Calculations on Cd3Hg2SSe4 [Imm2] with GGA-PBEsol yield an atomic volume of 27.7 Å3/atom.
Calculations on Mn3Nb2Si [R-3m] with r²SCAN yield a magnetization M of 0.70 μ_B/atom.
Calculations on Ag2GeLaSi [I4mm] with GGA-PBEsol yield a lowest Γ-point phonon frequency excluding acoustic modes (imaginary reported as negative) of 82.06 cm-1.
Calculations on ClHI2Rb4 [Cmmm] with MACE-MPA-0 (machine-learned potential) (remark: doubtful: the cell and its end members may not have kept one structure) yield a ΔE_mix vs. Cmmm Rb4HCl3 and Cmmm Rb4HI3 of 33.13 meV atom⁻¹.
Calculations on NaGeH3 (germylsodium) [P21/m] with GGA-PBEsol (remark: doubtful: it relaxed to a cell whose proportions differ from the given one's by over 8%) yield an average ε∞ of 4.653 and a mean long-wavelength refractive index of 2.157.
Calculations on chalcopyrite CuAlS2 [I-42d] with WC yield an atomic volume of 18.2 Å3/atom. Experimentally, it has a volume of 18.38 Å³/atom (diffraction).
Calculations on CoNiZn2 [P4/mmm] with optB88-vdW yield a near-Fermi-level density of states (DOS, window half-width ≈ 0.2 eV) of 0.620 states/eV per atom and a ⟨vF⟩ of 3.032 10⁵ m/s.
With PET-MAD-S 1.6 (machine-learned potential), we obtain for CuMgZn2 [P63/mmc] an atomic volume of 15.3 Å3/atom.
With GGA-PBEsol, we obtain for Nb3Ge (niobium-germanium) [Pm-3m] a near-Fermi-level density of states (DOS, window half-width ≈ 0.2 eV) of 1.045 states/eV per atom, a ⟨vF⟩ of 3.572 10⁵ m/s, an orientationally averaged unscreened plasma frequency of 5.374 eV and a direction-averaged resistivity scaling figure of merit (ρ0λ) of 8.422 10⁻¹⁶ Ω m². In experiments on Nb3Ge (Pm-3n), the plasma energy is 4 eV (by far-infrared transmission, on a film).
With BEEF-vdW, we obtain for CoIn2Sc3 [P4/mmm] ((110) in-plane biaxial strain of +2.4%) (remark: doubtful) a spin polarisation near the Fermi level of -8.81 % and a ΔE vs. the undeformed cell of 9.666 meV atom⁻¹.
With DSH, we obtain for Mg2OS [Cmmm] a calculated Eg of 4.52 eV.
Calculations on Cu3AsSe4 [P-43m] (at 1.5 GPa) with HSE yield a near-Fermi-level density of states (DOS, window half-width ≈ 0.2 eV) of 0.142 states/eV per atom.
With LAK, we obtain for AsOScZn [P4/nmm] an electron band mass of 1.60 m0.
With r²SCAN, we obtain for Ca3NSb [P63/mmc] a lowest Γ-point phonon frequency excluding acoustic modes (imaginary reported as negative) of 58.31 cm-1.
With HSE, we obtain for TaC2 [P6/mmm] a calculated Eg of 0.00 eV.
Calculations on Pd3In [Pm-3m] (+1% uniaxial strain along [001]) with r²SCAN yield a lowest Γ-point phonon frequency excluding acoustic modes (imaginary reported as negative) of 116.4 cm-1.
Calculations on Mg3HgSSe3 [Amm2] with evGW0@PBEsol yield a calculated Eg of 2.39 eV.
With r2SCAN+rVV10, we obtain for HfSSe3Ti [P3m1] (at 0.5 GPa) a lattice constant a of 3.615 Å, a cell length c of 12.01 Å, a mass density of 6.052 g cm⁻³, an average nearest-neighbor distance of 2.566 Å, a shortest Se–neighbor distance in the first coordination shell of 2.564 Å and a longest Se–neighbour distance in the first coordination sphere of 2.651 Å.
Calculations on HfInZnZr [I4/mmm] with r²SCAN yield an E_f of -0.28 eV atom⁻¹.
With r²SCAN, we obtain for Ti3SiN2 [P63/mmc] (on the lattice of Ti3GeN2) a resistivity ρ at 300 K of 55.9 μΩ-cm.
Calculations on CHf2N2V [Imm2] with GGA-PBEsol (remark: not the ground state; doubtful) yield a polycrystalline P-wave velocity of 6.569 km s⁻¹, a transverse acoustic velocity vT in polycrystalline form of 3.851 km s⁻¹ and a Debye characteristic temperature from elastic data of 575.2 K.
Calculations on GeO6Sc2Zn [R-3] with HSE yield an electron band mass of 0.53 m0.
With DFT-LDA, we obtain for AlBiSe [P21/m] a lowest Γ-point phonon frequency excluding acoustic modes (imaginary reported as negative) of 48.71 cm-1.
With GGA-PBEsol, we obtain for AuGeMgSiSr [C2221] an E_f of -0.55 eV atom⁻¹.
Calculations on ordered CdS0.75Te0.25 [Cm] ([100] axis strained uniaxially by -0.5%) with GGA-PBEsol yield an atomic volume of 26.8 Å3/atom.
With GGA-PBEsol, we obtain for CdP4Si2Zn [I-4] a directional harmonic mean hole mass ⟨1/mh*⟩⁻¹ of 0.334 m0, a GH of 46.96 GPa, a modulus of elasticity (Hill average) of 119.4 GPa, a C11 of 131.8 GPa and a C12 of 62.59 GPa.
With BEEF-vdW, we obtain for ClI2InMg [P4/mmm] an atomic volume of 34.8 Å3/atom.
Calculations on Br6InLi2Rb [R-3] with r²SCAN yield a static dielectric constant of 7.0.
With GGA-PBEsol, we obtain for Cs2KNaOI2 [Immm] (+1.2% biaxial strain in the (001) plane) an atomic volume of 37.3 Å3/atom.
With r2SCAN+D3(BJ), we obtain for InBrI2 [Cm] an atomic volume of 41.7 Å3/atom.
Calculations on orthorhombic platinum silicide ([001] axis strained uniaxially by -1%) with MACE-MPA-0 (machine-learned potential) yield a ΔE vs. the undeformed cell of 0.821 meV atom⁻¹ and a stress along the uniaxial loading direction (positive for tension) of -1.726 GPa.
With r²SCAN, we obtain for Mo3Nb2Ta [P4mm] an E_f of -0.13 eV atom⁻¹.